First-principles data

V3Zn2 (I4/mmm), +1% uniaxial strain along [110] by r²SCAN → length of lattice vector a 2.530 Å, c 20.88 Å, ρ 7.049 g cm⁻³, mean distance to the closest neighbouring atom 2.530 Å, shortest V–neighbor distance in the first coordination shell 2.530 Å, distance from V to its farthest first-shell neighbor 2.775 Å
Ca₂WSeO₈ (P2/c), +0.75% axial strain in the [100] direction by HSE06 → length of lattice vector a 5.205 Å, lattice constant b 11.51 Å, c 5.184 Å, ρ 5.035 g cm⁻³, mean distance to the closest neighbouring atom 1.836 Å, shortest O–neighbor distance in the first coordination shell 1.647 Å
stannite Cu₂HgSnS₄, ε_biax = -3% in the (001) plane by r²SCAN → length of lattice vector a 5.421 Å, c 11.37 Å, ρ 5.712 g cm⁻³, mean distance to the closest neighbouring atom 2.340 Å, shortest Sn–neighbor distance in the first coordination shell 2.436 Å, distance from Sn to its farthest first-shell neighbor 2.436 Å [observed: unstrained Cu2HgSnS4 (stannite, I-42m): a = 5.566, c = 10.88 Å (300 K); unstrained Cu2HgSnS4 (tetragonal, I-42m): density 5.56 g/cm³ (directly measured, not X-ray)]
GaS₂ (P-1) by HSE06+D3 → length of lattice vector a 3.681 Å, lattice constant b 5.247 Å, c 7.512 Å, ρ 3.183 g cm⁻³, mean distance to the closest neighbouring atom 2.205 Å
SO₂ (Aea2), at 2 GPa by HSE06+D3 → length of lattice vector a 5.804 Å, lattice constant b 5.673 Å, c 5.843 Å, ρ 2.212 g cm⁻³, mean distance to the closest neighbouring atom 1.423 Å, shortest S–neighbor distance in the first coordination shell 1.423 Å [observed: SO2 (Aea2): a = 6.07, b = 5.94, c = 6.14 Å (143 K, diffraction, on the paper's own axes); SO2 (phase not stated) at ambient pressure: density 1.9 g/cm³]
As₅P₃ (P1), P1 ordering, 75% unlike pairs by r2SCAN+D3(BJ) → length of lattice vector a 5.735 Å, lattice constant b 5.772 Å, c 5.772 Å, ρ 4.416 g cm⁻³, mean distance to the closest neighbouring atom 2.363 Å
ScNi2Pt2Au (Imm2), +2.4% biaxial strain in the (001) plane by r²SCAN → length of lattice vector a 4.980 Å, lattice constant b 5.419 Å, c 6.798 Å, ρ 13.57 g cm⁻³, mean distance to the closest neighbouring atom 2.592 Å, shortest Sc–neighbor distance in the first coordination shell 2.840 Å
3R-ScCuO₂, ε_biax = +3% in the (11-20) plane by HSE06 → length of lattice vector a 3.287 Å, c 17.62 Å, ρ 4.356 g cm⁻³, mean distance to the closest neighbouring atom 1.947 Å, shortest O–neighbor distance in the first coordination shell 1.885 Å, distance from O to its farthest first-shell neighbor 1.885 Å [observed: unstrained ScCuO2 (R-3m): a = 3.216, c = 17.089 Å (diffraction)]
MgZn₅S₄Se₂ (P3m1), at 4 GPa by HSE06 → length of lattice vector a 3.848 Å, c 19.01 Å, ρ 4.340 g cm⁻³, mean distance to the closest neighbouring atom 2.342 Å, shortest Mg–neighbor distance in the first coordination shell 2.404 Å, distance from Mg to its farthest first-shell neighbor 2.449 Å
C₆H₂₀Cl₂N₂O₁₀ (C2/c), at 3 GPa by rVV10 → length of lattice vector a 16.37 Å, lattice constant b 6.997 Å, c 13.01 Å, ρ 1.916 g cm⁻³, mean distance to the closest neighbouring atom 1.164 Å, shortest Cl–neighbor distance in the first coordination shell 1.464 Å [observed: C6H20Cl2N2O10 (C2/c): a = 16.86, b = 7.266, c = 14.453 Å (single crystal, 150 K, single-crystal X-ray diffraction, on the paper's own axes)]
TaNbAu8Ag2 (P4/mmm), +0.75% uniaxial strain along [001] by r²SCAN → length of lattice vector a 2.906 Å, c 24.84 Å, ρ 16.35 g cm⁻³, mean distance to the closest neighbouring atom 2.889 Å, shortest Ta–neighbor distance in the first coordination shell 2.866 Å, distance from Ta to its farthest first-shell neighbor 2.906 Å
MoAu₅ (P-62m), ε_biax = +2% in the (0001) plane by r²SCAN → length of lattice vector a 5.047 Å, c 4.776 Å, ρ 17.04 g cm⁻³, mean distance to the closest neighbouring atom 2.850 Å, shortest Au–neighbor distance in the first coordination shell 2.797 Å, distance from Au to its farthest first-shell neighbor 2.974 Å
C22H12S4 (P-1), at 3 GPa by HSE06+D3 → length of lattice vector a 5.680 Å, lattice constant b 7.324 Å, c 17.77 Å, ρ 1.840 g cm⁻³, mean distance to the closest neighbouring atom 1.227 Å, shortest S–neighbor distance in the first coordination shell 1.721 Å [observed: C22H12S4 (P-1): a = 5.929, b = 7.85, c = 18.07 Å (single crystal, 93.2 K, single-crystal X-ray diffraction, on the paper's own axes)]
UPd₅Al₂ (I4/mmm), ε_biax = +0.75% in the (110) plane by PBEsol → length of lattice vector a 4.125 Å, c 14.79 Å, ρ 10.88 g cm⁻³, mean distance to the closest neighbouring atom 2.654 Å, shortest Pd–neighbor distance in the first coordination shell 2.574 Å, distance from Pd to its farthest first-shell neighbor 3.183 Å
CrFeH (Pmma) by r²SCAN → length of lattice vector a 4.094 Å, lattice constant b 2.580 Å, c 4.365 Å, ρ 7.840 g cm⁻³, mean distance to the closest neighbouring atom 1.806 Å, shortest Cr–neighbor distance in the first coordination shell 1.858 Å
ordered Si₀.₃₇₅Ge₀.₆₂₅O₂ (P1), at 3 GPa by r²SCAN → length of lattice vector a 7.162 Å, lattice constant b 7.223 Å, c 7.318 Å, ρ 4.015 g cm⁻³, mean distance to the closest neighbouring atom 1.656 Å, shortest Si–neighbor distance in the first coordination shell 1.599 Å